With PET-OMat-S (machine-learned potential), we obtain for YTaGe (P4/nmm) a frequency of the lowest Γ-point optical mode (negative values denote imaginary frequencies) of 106.4 cm^-1.
Calculations on GaAl3Sb2As2 (Pmm2) with r2SCAN+D4 yield a directionally averaged hole effective mass (harmonic mean) of 0.200 m_0, a maximum phonon frequency at Γ (simulation cell) of 359.2 cm^-1 and a ΔE_mix vs. Pmm2 GaAl3As4 and Pmm2 GaAl3Sb4 of 38.06 meV per atom.
Experimentally, unstrained MgO (cubic, Fm-3m) has a static permittivity of 9.6. Calculations on MgO (magnesium oxide) (P3m1, no. 156) (+1.2% shear, axes [1-100] and [11-20]) with r2SCAN yield a static ε_r of 6.
Calculations on Li2PbGeS3Se (Cm) with PBEsol yield an elastic Debye temperature θ_D of 247.0 K.
As measured, unstrained Mg2PN3 (Cmc21) has a band gap of 5.3 eV (powder, N K-edge X-ray emission and absorption spectroscopy). Calculations on wurtzite-derived Mg2PN3 (-1% axial strain in the [001] direction) with SCAN+rVV10 yield a calculated band gap of 4.3 eV.
With MACE-MPA-0 (machine-learned potential), we obtain for SrPdPt2O6 (Cmmm) an E_f of -1.2 eV/atom.
With PBEsol, we obtain for Ir6SiGe (I-42m, no. 121) (uniaxial [001] strain of +2.25%, laterally clamped) a calculated band gap of 0.0 eV.
Experimentally, unstrained LiNbO3 (R3c) has a volume of 10.62 Å³/atom (300 K, diffraction). With r2SCAN, we obtain for ferroelectric lithium niobate (R3c, no. 161) (-0.5% isotropic strain within the (0001) plane) an atomic volume of 11 A^3/atom.
Calculations on β-divanadium nitride with optB88-vdW yield a mean density of states in a window of roughly ±0.4 eV centred on E_F of 0.628 states/eV per atom.
With PET-MAD-S 1.6 (machine-learned potential), we obtain for V2MoN3 (R32, no. 155) an atomic volume of 9 A^3/atom.
With SCAN0, we obtain for Al5P3As2 (R3m) (+1.2% biaxial strain in the (0001) plane) a calculated minimum vertical band gap of 3.970 eV.
Calculations on Tl2KGaF6 (Fm-3m, no. 225) with SevenNet-l3i5 (machine-learned potential) yield an E_f of -2.4 eV/atom.
Calculations on NaMnSb (P4/nmm, no. 129) with HSE06 yield a calculated band gap of 1.7 eV.
With GFN1-xTB (tight binding), we obtain for W2Mo2S7Se (P3m1, no. 156) (+1.5% biaxial (0001) strain at constant perpendicular cell length) (remark: doubtful: it relaxed to a cell whose proportions differ from the given one's by over 8%) a frequency of the lowest Γ-point optical mode (negative values denote imaginary frequencies) of 13.84 cm^-1.
Calculations on Ta2Mo (Fmmm) with PBEsol yield a frequency of the lowest Γ-point optical mode (negative values denote imaginary frequencies) of 103.6 cm^-1, a λ_ep of 0.514 and an electronic mean free path at T = 300 K of 7.472 nm.
Calculations on SrYSi (I4/mmm) with r2SCAN yield a calculated band gap of 0.0 eV.
In the lab, ScNbO4 (P2/c) shows a band gap of 4.8 eV (monoclinic wolframite-type, powder, UV-vis diffuse reflectance). With HSE06, we obtain for wolframite-type scandium niobate (P2/c, no. 13) a calculated band gap of 5.1 eV.
With HSE06, we obtain for RuCu2Ti (F-43m, no. 216) (remark: doubtful: the cell is unstable against strain in DFT) a second-order elastic constant C11 of 174.3 GPa, a second-order elastic constant C12 of 182.3 GPa and a second-order elastic constant C44 of 82.34 GPa.
With r2SCAN, we obtain for Mg2Zn3STe4 (R3m, no. 160) (+1% isotropic strain within the (11-20) plane) a strain perpendicular to the (11-20) plane of -0.709 %.
When unstrained Cu0.75Ni0.25 (alloy, Fm-3m) is measured, the band gap is 0 eV (metallic, no gap). Calculations on Cu3Ni (Pm-3m, no. 221) (lattice fixed to that of Cu3Al) with rMS-RPBEl yield a calculated band gap of 0.0 eV.
Calculations on Ga4AlNSb4 (R3m) with HSE06 yield an E_f of 0.0 eV/atom.
Calculations on BeZn3Te4 (I-42m) with PET-OMat-S+D3(BJ) (machine-learned potential) yield an E_f of -0.4 eV/atom.
With PBEsol, we obtain for Hf2NbInC (P4/mmm) (remark: without LO-TO splitting) a maximum zone-center phonon frequency (no LO-TO splitting) of 660 cm^-1.
Calculations on Ag2LaAs2 (P-3m1, no. 164) with r2SCAN+SOC yield a mean density of states in a window of roughly ±0.2 eV centred on E_F of 0.584 states/eV per atom.
With LDA, we obtain for Sc3CoAl3Ge2 (P-62m, no. 189) (+1.5% biaxial (10-10) strain at constant perpendicular cell length) a mean density of states in a window of roughly ±0.2 eV centred on E_F of 0.329 states/eV per atom, a strain energy E_s of 6.254 meV per atom and an average of the two in-plane principal stresses (tension taken as positive) of 4.007 GPa.
With PET-OMat-S (machine-learned potential), we obtain for LaCo2GeSi (I4mm, no. 107) a second-order elastic constant C44 of 86.17 GPa, a ν_H of 0.258, a longitudinal wave speed c_L in a polycrystal of 5.169 km s⁻¹, a transverse acoustic velocity v_T in polycrystalline form of 2.953 km s⁻¹ and an elastic Debye temperature θ_D of 382.3 K.
With BEEF-vdW, we obtain for Nb2Pd2LiAg (Amm2, no. 38) (lattice fixed to that of Zr2Pd2LiAg) a calculated band gap of 0.0 eV.
With HSE06, we obtain for Mg2Zr2Li (I4/mmm) (remark: doubtful: it relaxed to a cell whose proportions differ from the given one's by over 8%) an atomic volume of 21 A^3/atom.
With r2SCAN, we obtain for Ag4S3O3 (P1, no. 1) (under an applied pressure of 2.5 GPa) (remark: without LO-TO splitting) a maximum zone-center phonon frequency (no LO-TO splitting) of 529 cm^-1.
Calculations on Mg3PBr3 (Pm-3m, no. 221) with HSE06 yield an E_f of -1.2 eV/atom.
With PET-OMat-S (machine-learned potential), we obtain for CaPtBi2 (P-6m2, no. 187) an atomic volume of 29 A^3/atom.
Calculations on ZrNi2Cu (I4/mmm, no. 139) with PBEsol (remark: without LO-TO splitting) yield a maximum zone-center phonon frequency (no LO-TO splitting) of 241 cm^-1.